Simulation summary

According to PBE, InGaNSb (P3m1, No. 156) has a lowest ω_opt(Γ) (< 0 if imaginary) of 55.45 1/cm.
According to PBE, thallium zinc tin sulfide (Tl2ZnSnS4) (C2/m, No. 12) has a ρ of 6.181 g/cm³, an avg. NN distance rNN of 2.688 Å, a unit cell dimension a of 15.84 Å, a lattice constant b of 3.783 Å, a c-axis length of 6.515 Å and an angle β between the conventional lattice vectors a and c of 97.00 °.
According to LDA, fluorite TiO2 (Fm-3m) has an average volume per atom of 8.9 Å³/atom. When TiO2 (P42/mnm) is measured, the volume is 10.40 Å³/atom (diffraction).
According to PBEsol, aluminum fluoride (AlF3) (Pm-3m, No. 221) (ε = +3% along [001], all other strain components zero) has an E(ε) − E(0) of 8.450 meV/atom and a stress along the uniaxial loading direction (positive for tension) of 8.191 GPa.
According to PBE, intermetallic Fe2RhNi5 (Pmmm, No. 47) has an average volume per atom of 11.6 Å³/atom.
At the PBE level, rock-salt MgS (+0.75% isotropic strain within the (111) plane) shows a me* of 0.35 m0.
At the PET-OMat-S+D3(BJ) (machine-learned potential) level, In3GaSe3S (P3m1, No. 156) (-3% isotropic strain within the (0001) plane) shows a lowest ω_opt(Γ) (< 0 if imaginary) of 17.99 1/cm.
At the PBEsol level, Cd2SeTe (P2, No. 3) shows a K0 of 37 GPa.
According to PBE, ZnCo3C (Pm-3m) has an average volume per atom of 10.4 Å³/atom.
At the PBE level, SnSiGe2 (I-42d, No. 122) shows an average volume per atom of 25.7 Å³/atom.
According to PBEsol, lanthanum aluminum telluride (LaAlTe3) (I-4m2, No. 119) has a heat of formation of -0.82 eV/atom.
At the rigid-ion Morse (force field) level, nickel oxide (NiO) (R-3m, No. 166) shows a GH of 115.9 GPa, a modulus of elasticity (Hill average) of 289.8 GPa, an elastic stiffness constant C11 of 348.3 GPa, an elastic stiffness constant C12 of 116.1 GPa, an elastic stiffness constant C13 of 115.2 GPa and an elastic stiffness constant C33 of 349.0 GPa. Measurements on it find a shear modulus of 89.5 GPa (trigonal, single crystal, 300 K, Hill average from single-crystal constants, ultrasonic pulse) and a Young's modulus of 231.9 GPa (single crystal, 298 K, Voigt-Reuss-Hill average of measured pseudocubic elastic constants).
At the r2SCAN level, Li6SbBi (R-3m) (-0.5% biaxial strain in the (0001) plane) shows a unit cell dimension a of 4.649 Å, a c-axis length of 22.89 Å, a ρ of 4.330 g/cm³, an avg. NN distance rNN of 2.834 Å, a maximum first-shell Li–neighbour separation r_max of 2.901 Å and a strain along the (0001) plane normal of 0.045 %.
At the WC level, niobium nitride (Nb2N) (P-3m1, No. 164) shows a calculated band gap Eg of 0.00 eV. Experiment gives Nb2N (phase not stated) a band gap of 0 eV (a metal, no gap).
According to MACE-MPA-0+D3(BJ) (machine-learned potential), HfZr2GeO8 (C222, No. 21) has a heat of formation of -3.11 eV/atom.
At the PBEsol0 level, zinc-blende ZnSe (F-43m) (+2.4% biaxial strain in the (001) plane) shows a calculated band gap Eg of 2.49 eV. As measured, unstrained ZnSe (F-43m) has a band gap of 2.82 eV.
According to LDA, SnSbF (P-6m2, No. 187) has an average volume per atom of 19.7 Å³/atom.
At the HSE06 level, BaSnSe2Te (R3m) shows a calculated band gap Eg of 0.00 eV.
At the HSE03 level, barium sulfide (BaS) (P63/mmc, No. 194) (initialized in the NiAs-type phase) shows a calculated Eg^dir of 3.161 eV. In experiments on BaS (NaCl type, Fm-3m), the smallest direct gap is 3.94 eV (single crystal, 2 K, direct gap at X point).
According to PET-OMat-S (machine-learned potential), palladium nickel germanide (PdNiGe) (P3m1, No. 156) has a heat of formation of -0.30 eV/atom.
At the r²SCAN+rVV10 level, NiAs-type CrSb (under 10 GPa pressure) shows a calculated band gap Eg of 0.00 eV. When CrSb (P63/mmc) at ambient pressure is measured, the band gap is 0 eV (metallic, no gap).
According to PET-OMAD-S (machine-learned potential), HfMo5CN5 (P3m1, No. 156) (-4.5% isotropic strain within the (11-20) plane) has an E(ε) − E(0) of 83.24 meV/atom and a ⟨σ∥⟩ (tension positive) of -30.16 GPa.
At the PBE level, Sn2GeSi3N8 (C2, No. 5) shows an average volume per atom of 11.8 Å³/atom.
At the MACE-MPA-0 (machine-learned potential) level, titanium aluminum nitride (TiAl3N4) (Pm, No. 6) (remark: without LO-TO splitting) shows a maximum zone-center phonon frequency (no LO-TO splitting) of 630 1/cm.
At the PBEsol level, indium gallium aluminum oxide (InGa2AlO6) (R3, No. 146) shows a heat of formation of -2.13 eV/atom.
According to PBE, zirconium titanium oxide (ZrTi3O8) (Immm, No. 71) (+1% isotropic strain within the (001) plane) has a hole effective mass mh* harmonically averaged over directions of 2.260 m0.
According to PBE, Ba3Fe2O5Se (P4/mmm) has a DOS near EF (about ±0.4 eV) of 0.341 states/eV per atom, a degree of spin polarisation around EF of -30.95 % and a largest atomic spin magnetic moment of 3.102 μB.
At the PBEsol level, MnV2RuO6 (R3) shows a DOS near EF (about ±0.2 eV) of 0.560 states/eV per atom, a degree of spin polarisation around EF of 94.40 % and a largest atomic spin magnetic moment of 3.296 μB.
At the PBEsol+D3(BJ) level, cuprite (Cu2O) shows a me* of 0.90 m0. As measured, it has an electron mass of 0.99 m_e (cuprite).
At the PET-OMat-S (machine-learned potential) level, Pb3HfNb2O9 (Cmmm) (-1% biaxial strain in the (001) plane) shows an average volume per atom of 13.9 Å³/atom.
According to rVV10, a free-standing 2D crystal of GeSc2Se2Te2 (remark: doubtful: the gap is so narrow that the bands may be crossed or inverted) has a calculated band gap Eg of 0.02 eV.
At the HSE06 level, MgCoO2 (Pmn21) (remark: not the ground state) shows a total magnetic moment per atom of 0.75 Bohr magnetons per atom.